* paraelectric caesium dihydrogen phosphate: vdW-DF2 heat of formation -1.84 eV/atom [experiment: formation enthalpy -374 kcal/mol (298 K)]
* cesium sulphate [Pnma, No. 62]: rVV10 unit cell dimension a 8.188 angstrom, length of lattice vector b 6.246 angstrom, c-axis lattice parameter 10.926 angstrom [experiment: a = 6.26 Å (oP28, on the paper's own axes)]
* ErFeO3 [Pnma]: HSE06+D3 unit cell dimension a 5.532 angstrom, length of lattice vector b 7.515 angstrom, c-axis lattice parameter 5.191 angstrom [experiment: a = 5.252, b = 5.576, c = 7.579 Å (orthorhombic distorted perovskite, Pbnm setting, diffraction, on the paper's own axes)]
* K2ZnSn2Se6 [P4/ncc], on the r2SCAN+rVV10 structure: HISS computed E_gap 2.84 eV [experiment: K2ZnSn2Se6 (tetragonal): band gap 1.71 eV]